Computed values

## SnZr₃O₈ (Amm2)
rev-vdW-DF2 results
V/N: 11.6 Å³/atom

## rock-salt AgCl (Fm-3m)
PBE+D3 results
V/N: 21.1 Å³/atom
experimental value: volume 21.33 Å³/atom (diffraction)

## CuScS₂ (I4̄2d)
AM05 results
V/N: 20.4 Å³/atom
experimental value: CuScS2 (P3m1): volume 18.40 Å³/atom (diffraction)

## GeSi₂N₄ (Pm), ε_biax = -3% in the (100) plane
PET-OMat-S (machine-learned potential) results
V/N: 10.9 Å³/atom

## Cu (Cmcm)
r²SCAN results
V/N: 12.0 Å³/atom
experimental value: Cu (Fm-3m): volume 11.81 Å³/atom (diffraction)

## Hf₂ZrS₆ (P3̄m1), ε_biax = -0.75% in the (0001) plane
PBE+D3(BJ) results
V/N: 21.3 Å³/atom

## Fe₃TeO₆ (R3), under uniaxial strain of -0.75% in the [0001] direction
GGA-PBE results
V/N: 11.3 Å³/atom

## W₅HfCN₅ (P3m1)
PET-OMAD-S (machine-learned potential) results
V/N: 10.5 Å³/atom

## Al2Ga2P3As (Pm), at 1.5 GPa
GGA-PBE results
V/N: 21.3 Å³/atom

## ThSbTe (P4/nmm), ε_biax = -2% in the (100) plane
SevenNet-0 (machine-learned potential) results
V/N: 29.7 Å³/atom

## NiSe₂ (Pa3̄), ε_biax = +3% in the (111) plane
GGA-PBEsol results
V/N: 17.1 Å³/atom
experimental value: unstrained NiSe2 (Pa-3): volume 17.67 Å³/atom (diffraction)

## SbNbO4 (Pna21), -0.5% biaxial strain in the (001) plane
r²SCAN results
V/N: 13.5 Å³/atom
experimental value: unstrained SbNbO4 (Pna21): volume 13.47 Å³/atom (diffraction)

## MgAgCu (Imma), under uniaxial strain of +2% in the [010] direction
EAM (force field) results
V/N: 17.6 Å³/atom

## MnFe2O4 (Fd-3m)
GGA-PBEsol results
V/N: 9.6 Å³/atom
experimental value: volume 10.96 Å³/atom (diffraction)

## Cu2InAlO4 (P2/m)
SevenNet-0 (machine-learned potential) results
V/N: 12.2 Å³/atom

## L12 Pd₃Sn (Pm3̄m)
revPBE results
V/N: 16.9 Å³/atom
experimental value: volume 15.61 Å³/atom (diffraction)

## ScTaNb₂Mn₂ (Imm2)
GGA-PBEsol results
V/N: 15.9 Å³/atom

## alpha-Ga
LDA results
V/N: 18.7 Å³/atom
experimental value: volume 19.47 Å³/atom (diffraction)

## Zn3InGaO6 (R3m)
GGA-PBEsol results
V/N: 11.8 Å³/atom

## RuPtCu₂Al₈ (C222), ε_biax = -2.25% in the (001) plane
GGA-PBEsol results
V/N: 14.7 Å³/atom

## rock-salt YSe, ε_biax = -1.2% in the (001) plane
GGA-PBEsol results
V/N: 22.6 Å³/atom
experimental value: unstrained YSe (Fm-3m): volume 23.19 Å³/atom (diffraction)

## SnGeSe2 (Pmn21), +1.2% biaxial strain in the (010) plane
LDA results
V/N: 24.1 Å³/atom

## cubic perovskite BaGeO₃, 2 GPa
GGA-PBEsol results
V/N: 11.8 Å³/atom

## NbW₇ (Im3̄m)
MACE-MPA-0 (machine-learned potential) results
V/N: 16.3 Å³/atom

## h-BN (P6₃/mmc)
r2SCAN+rVV10 results
V/N: 8.8 Å³/atom
experimental value: volume 9.04 Å³/atom (diffraction)

## VO₂ (I4/mmm), antiferromagnetic order between adjacent (001) planes
GGA-PBEsol results
V/N: 23.1 Å³/atom
experimental value: VO2 (P21/c): volume 9.84 Å³/atom (diffraction)

## HgZnSnS₄ (I4̄), under uniaxial strain of -3% in the [110] direction
GGA-PBEsol results
V/N: 23.4 Å³/atom

## SnO₂ (P6₂22)
GGA-PBE results
V/N: 23.2 Å³/atom
experimental value: SnO2 (P42/mnm): volume 11.91 Å³/atom (diffraction)

## Ti₂PdAg (Pmm2)
EAM (force field) results
V/N: 17.2 Å³/atom

## W₃MoSe₆Te₂ (Pmm2)
PBE+D3(BJ) results
V/N: 21.0 Å³/atom

## NbReSi (P-62m)
GGA-PBEsol results
V/N: 14.7 Å³/atom

## rock-salt InN, 12 GPa
TPSS results
V/N: 12.1 Å³/atom
experimental value: InN (P63mc) at ambient pressure: volume 15.39 Å³/atom (diffraction)